Computed values

Crystal	Symmetry	Case	experiment	Theory	Result
ordered Sc0.5In0.25Al0.25N	I-4m2, no. 119	Ga substitutional on Sc (site 1 of 2), sublattice concentration 1/8	-	HSE06	calculated largest eigenvalue gap in the neighborhood of the Fermi level 2.723 eV; calculated ε(lowest unoccupied) − ε(highest occupied) 2.723 eV
monoclinic β-molybdic anhydride	-	-	MoO3 (Pnma): volume 12.69 Å³/atom (diffraction)	PET-OMat-S (machine-learned potential)	atomic volume 14.1 Å³/atom